{"formula": "EuCu", "sg": "P63/mmc", "xc": "GGA-PBEsol", "mass density [g cm⁻³]": 6.915, "avg. NN distance r_NN [angstrom]": 2.719, "unit-cell parameter a [angstrom]": 4.167, "lattice parameter c [angstrom]": 13.76, "⟨d⟩ from the Eu site to its 6 NNs [angstrom]": 3.032}
{"formula": "titanium(IV) sulfide", "sg": "Pa3̄, No. 205", "measured": "TiS2 (C6, P-3m1): density = 3.27 g/cm³", "xc": "r2SCAN+D3(BJ)", "mass density [g cm⁻³]": 3.498, "avg. NN distance r_NN [angstrom]": 2.447, "unit-cell parameter a [angstrom]": 5.969, "shortest interatomic distance involving Ti [angstrom]": 2.447}
{"formula": "V2OH2F2", "sg": "C2/c", "case": "+3.6% shear strain between [010] and [001]", "xc": "r2SCAN+rVV10", "largest atomic spin magnetic moment [Bohr magnetons]": 1.560, "strain energy per atom [meV atom⁻¹]": 2.986, "tangential stress [GPa]": 2.477}
{"formula": "WNb₂TaC₄", "sg": "R3m, No. 160", "case": "R3m order with 20% unlike pairs", "xc": "GGA-PBEsol", "near-Fermi-level density of states (DOS, window half-width ≈ 0.4 eV) [states/eV per atom]": 0.363}
{"formula": "cubic strontium stannate", "sg": "Pm3̄m, No. 221", "xc": "HSE", "CBM effective mass [m_e]": 0.23}
{"formula": "VNaO₂", "sg": "P2/c, No. 13", "measured": "VNaO2 (C2/m): ordered moment = 0.98 μB (powder, for V)", "xc": "WC", "near-Fermi-level density of states (DOS, window half-width ≈ 0.4 eV) [states/eV per atom]": 0.566, "largest atomic spin magnetic moment [Bohr magnetons]": 1.238}
{"formula": "Ca2MgS3", "sg": "P-3m1", "xc": "WC", "frequency of the lowest Γ-point optical mode (negative values denote imaginary frequencies) [cm-1]": 131.6}
{"formula": "RuZrSi", "sg": "P4/nmm, No. 129", "xc": "GGA-PBEsol", "formation enthalpy [eV per atom]": -0.83}
{"formula": "C₁₆H₄Cl₄N₄", "sg": "P1̄, No. 2", "xc": "rVV10", "remark": "doubtful", "m_h* (harmonic average over directions) [m_e]": 1.196}
{"formula": "CdMg2S2Se", "sg": "R3m", "xc": "GGA-PBEsol", "frequency of the lowest Γ-point optical mode (negative values denote imaginary frequencies) [cm-1]": 43.66, "mean high-frequency relative permittivity": 5.066, "long-wavelength refractive index n_∞ averaged over polarisation directions": 2.251}
{"formula": "iron monosilicide", "sg": "P6/mmm, No. 191", "xc": "MACE-MPA-0 (machine-learned potential)", "volume per atom [Å^3/atom]": 13.2}
{"formula": "CH3GeNO", "sg": "Pnma", "case": "at 4 GPa", "xc": "r2SCAN+D3(BJ)", "volume per atom [Å^3/atom]": 10.1}
{"formula": "NbSTe", "sg": "Cm, No. 8", "xc": "r2SCAN+rVV10", "mass density [g cm⁻³]": 5.867, "avg. NN distance r_NN [angstrom]": 2.571, "unit-cell parameter a [angstrom]": 27.29, "length of lattice vector b [angstrom]": 3.507, "lattice parameter c [angstrom]": 6.076, "conventional unit-cell parameter β [degrees]": 100.5}
{"formula": "Ni₇Co", "sg": "P6̄m2, No. 187", "xc": "LDA", "remark": "without LO-TO splitting", "top zone-centre optical mode [cm-1]": 318}
{"formula": "AlSc₃Mg₂O₈", "sg": "R3̄m, No. 166", "xc": "rigid-ion Morse (force field)", "remark": "without LO-TO splitting", "top zone-centre optical mode [cm-1]": 792}
{"formula": "L12 CrPd3", "sg": "Pm-3m", "xc": "mBEEF", "net magnetic moment μ [μB per atom]": 0.00}
{"formula": "Pt₃Ru₄", "sg": "Imm2, No. 44", "xc": "GGA-PBEsol", "near-Fermi-level density of states (DOS, window half-width ≈ 0.2 eV) [states/eV per atom]": 1.066}
{"formula": "InSc₅N₆", "sg": "P2/m, No. 10", "xc": "r²SCAN", "CBM effective mass [m_e]": 0.32}
{"formula": "sodium pyrosilicate", "sg": "P2/c, No. 13", "case": "+1% biaxial strain in the (001) plane", "xc": "GGA-PBEsol", "strain energy per atom [meV atom⁻¹]": 0.414, "half-trace of the in-plane stress tensor (compression negative) [GPa]": 0.540}
{"formula": "ordered Ba₀.₅Sr₀.₅O", "sg": "P6̄m2, No. 187", "case": "+2% uniaxial strain along [11-20], other dimensions held", "xc": "GGA-PBEsol", "total (electronic + ionic) dielectric constant": 20.1}
{"formula": "Ni3Zn3Ga2", "sg": "Pmmm", "xc": "r²SCAN", "volume per atom [Å^3/atom]": 12.4}
{"formula": "PdRb₂H₆", "sg": "Fm3̄m, No. 225", "case": "-0.5% biaxial strain in the (001) plane", "xc": "vdW-DF-C09", "remark": "doubtful", "CBM effective mass [m_e]": 0.84}
{"formula": "Nb₃ZrO₆", "sg": "R3̄, No. 148", "xc": "evGW0@r2SCAN", "calculated VBM–CBM gap [eV]": 2.12}
{"formula": "CrP2", "sg": "P63/mmc", "xc": "r²SCAN", "elastic stiffness c13 [GPa]": 91.13, "elastic stiffness c33 [GPa]": 482.0, "elastic stiffness c44 [GPa]": 103.9, "Poisson's ratio ν_H in the Hill approximation": 0.282, "polycrystalline longitudinal sound velocity [km/s]": 7.593, "shear sound speed (polycrystalline) [km/s]": 4.184}
{"formula": "Mo₆RuNb", "sg": "P4/mmm, No. 123", "xc": "MS-B86bl", "volume per atom [Å^3/atom]": 15.6}
{"formula": "Sn₄H₈N₂S₂", "sg": "C2/c, No. 15", "xc": "r²SCAN", "m_h* (harmonic average over directions) [m_e]": 2.461}
{"formula": "AsSeBr", "sg": "P6₃mc, No. 186", "xc": "PET-OMAD-S+D3(BJ) (machine-learned potential)", "volume per atom [Å^3/atom]": 23.7}
{"formula": "AuAg₃S₂", "sg": "R32, No. 155", "xc": "GGA-PBEsol", "m_h* (harmonic average over directions) [m_e]": 0.822, "Hill shear modulus [GPa]": 5.84, "E_Hill [GPa]": 16.93, "elastic stiffness c11 [GPa]": 81.60, "elastic stiffness c12 [GPa]": 64.12}
{"formula": "ordered In₀.₅Ga₀.₅Bi", "sg": "I4̄2d, No. 122", "case": "+1.2% biaxial strain in the (001) plane", "xc": "PET-OMAD-S (machine-learned potential)", "volume per atom [Å^3/atom]": 35.0}
{"formula": "NbRuNiSi3", "sg": "R3m", "xc": "PET-OMat-S (machine-learned potential)", "remark": "without LO-TO splitting", "top zone-centre optical mode [cm-1]": 322}
{"formula": "AlCrTiC", "sg": "P3̄m1, No. 164", "xc": "r²SCAN", "unit-cell parameter a [angstrom]": 2.952, "lattice parameter c [angstrom]": 13.07, "mass density [g cm⁻³]": 4.677, "avg. NN distance r_NN [angstrom]": 2.185}
{"formula": "ordered Hg₀.₅Mg₀.₅Se₀.₂₅Te₀.₇₅", "sg": "P3m1, No. 156", "xc": "MACE-MPA-0 (machine-learned potential)", "volume per atom [Å^3/atom]": 34.4}